{"compound": "monoclinic AgCd2InSe4", "space_group": "Cm, no. 8", "method": "r2SCAN meta-GGA", "formation energy [eV per atom]": -0.6}
{"compound": "L12 PtCu3", "system": "+2% biaxial strain parallel to (110)", "method": "DFT (PBEsol)", "remark": "doubtful", "mean Fermi velocity [10⁵ m/s]": 5.109}
{"compound": "SrCaPt2O6", "space_group": "C2/m", "method": "SevenNet-0 (machine-learned potential)", "lowest optical phonon at the zone centre (negative if imaginary) [cm⁻¹]": 47.25}
{"compound": "A15 trivanadium silicide", "system": "uniaxial strain ε = -1.5% along [111]", "method": "DFT-LDA", "density of states within about 0.2 eV of the Fermi level [states/eV per atom]": 1.502}
{"compound": "tetragonal HfRh6Sn", "space_group": "P4/mmm, no. 123", "method": "r2SCAN meta-GGA", "density of states within about 0.2 eV of the Fermi level [states/eV per atom]": 0.775}
{"compound": "WMo2S3Se3", "space_group": "Cm", "method": "rVV10", "volume [Å³ per atom]": 20}
{"compound": "cubic Cs2PbHgCl6", "space_group": "Fm-3m, no. 225", "system": "uniaxial strain ε = -3.6% along [111]", "method": "PET-MAD-S 1.6+D3(BJ) (machine-learned potential)", "energy relative to the unstrained cell [meV/atom]": 3.222, "uniaxial stress, positive in tension [GPa]": -0.844}
{"compound": "rhombohedral MgCdHg2Te4", "space_group": "R3m, no. 160", "method": "HLE17", "computed band gap [eV]": 0.5}
{"compound": "tetragonal MnCu3Zn4", "space_group": "P4/mmm, no. 123", "system": "+0.75% biaxial strain parallel to (100)", "method": "DFT (PBEsol)", "volume [Å³ per atom]": 13}
{"compound": "KCd2Hg2As3", "space_group": "R-3m", "method": "MACE-MPA-0 (machine-learned potential)", "formation energy [eV per atom]": -0.1}
{"compound": "Cd5HgSTe5", "space_group": "Pmm2", "method": "Stillinger-Weber (force field)", "shear modulus (Hill average) [GPa]": 20.83, "Young's modulus (Hill average) [GPa]": 54.17, "Poisson's ratio (Hill average)": 0.300, "longitudinal speed of sound in a polycrystal [km/s]": 3.447, "transverse speed of sound in a polycrystal [km/s]": 1.842, "elastic Debye temperature [K]": 192.4}
{"compound": "hexagonal TaIr2", "space_group": "P6_422, no. 181", "method": "DFT (PBEsol)", "formation energy [eV per atom]": -0.4}
{"compound": "trigonal CoNi2CuSn4", "space_group": "P3m1, no. 156", "system": "strained +2.25% in shear between [0001] and [11-20]", "method": "DFT-LDA", "density of states within about 0.2 eV of the Fermi level [states/eV per atom]": 0.574, "energy relative to the unstrained cell [meV/atom]": 2.359, "shear stress [GPa]": 2.042}
{"compound": "orthorhombic C2HCl5", "space_group": "Pnma, no. 62", "system": "at 2 gigapascals", "method": "r²SCAN+D4", "hole mass (harmonic mean over directions) [m_e]": 2.603}
{"compound": "AgCo2SbTe4", "space_group": "I-42m", "method": "SevenNet-l3i5 (machine-learned potential)", "formation energy [eV per atom]": 0.1}
{"compound": "monoclinic Nb4Co3Ni3Cu2", "space_group": "Pm, no. 6", "method": "r²SCAN+SOC", "computed band gap [eV]": 0.0}
{"compound": "orthorhombic GeSeTe", "space_group": "Immm, no. 71", "method": "SOGGA", "computed band gap [eV]": 0.0}
{"compound": "rhombohedral Be3CdMg3S7", "space_group": "R3m, no. 160", "method": "DFT (PBEsol)", "formation energy [eV per atom]": -1.0}
{"compound": "Hg2SnSiAs4", "space_group": "C2", "method": "PET-OMAD-S (machine-learned potential)", "volume [Å³ per atom]": 26}
{"compound": "tetragonal FeIr3Ga2", "space_group": "P4/mmm, no. 123", "system": "+2% biaxial strain parallel to (110)", "method": "DFT (PBEsol)", "remark": "doubtful", "energy relative to the unstrained cell [meV/atom]": 12.29}
{"compound": "LaAlPAs", "space_group": "Cm", "method": "SCAN+rVV10", "volume [Å³ per atom]": 26}
{"compound": "rhombohedral ordered Hg0.25Zn0.75S", "space_group": "R3m, no. 160", "method": "AM05", "hole mass (harmonic mean over directions) [m_e]": 0.424}
{"compound": "tetragonal Mn2CoGa", "space_group": "P4/mmm, no. 123", "lab value": "Mn2CoGa (F-43m): saturation moment per atom 0.495 μB (polycrystal, 5 K, SQUID)", "method": "r²SCAN+SOC", "magnetic moment [μB per atom]": 2.0}
{"compound": "triclinic C10H10Au2Cl2N2Se2", "space_group": "P-1, no. 2", "method": "rVV10", "bulk modulus [GPa]": 15}
{"compound": "trigonal ordered VS0.8Se1.2", "space_group": "P3m1, no. 156", "system": "uniaxial strain ε = -2.4% along [1-100]", "method": "HSE06+D3(BJ)", "density of states within about 0.4 eV of the Fermi level [states/eV per atom]": 0.408}
{"compound": "rhombohedral Cs4AsI", "space_group": "R-3m, no. 166", "system": "P2/m chemical order, 50% hetero-pairs", "method": "r2SCAN meta-GGA", "volume [Å³ per atom]": 59}
{"compound": "AgCu6", "space_group": "R-3m", "method": "DFT-LDA", "volume [Å³ per atom]": 12}
{"compound": "1T-silicon ditelluride", "space_group": "P-3m1, no. 164", "method": "PBEsol+D3(BJ)", "density of states within about 0.2 eV of the Fermi level [states/eV per atom]": 0.454, "mean Fermi velocity [10⁵ m/s]": 5.038}
{"compound": "trigonal AlGa5N5As", "space_group": "P3m1, no. 156", "method": "rev-vdW-DF2", "volume [Å³ per atom]": 13}
{"compound": "tetragonal ordered Al0.8Ga0.2As", "space_group": "I-4, no. 82", "method": "r2SCAN meta-GGA", "lattice constant a [Å]": 8.974, "lattice constant c [Å]": 5.676, "density [g/cm³]": 4.012, "mean distance to the nearest neighbour [Å]": 2.457}
{"compound": "BaPtSi3", "space_group": "I4mm", "system": "-3% biaxial strain in the (001) plane", "method": "revTPSS", "volume [Å³ per atom]": 18}
{"compound": "monoclinic GaAl3P2Sb2", "space_group": "Cm, no. 8", "system": "+2% biaxial strain parallel to (001)", "method": "HSE06 hybrid DFT", "lattice constant a [Å]": 13.96, "lattice constant b [Å]": 4.187, "lattice constant c [Å]": 7.023, "density [g/cm³]": 3.757, "mean distance to the nearest neighbour [Å]": 2.466, "shortest distance from Sb to its first shell of neighbours [Å]": 2.594}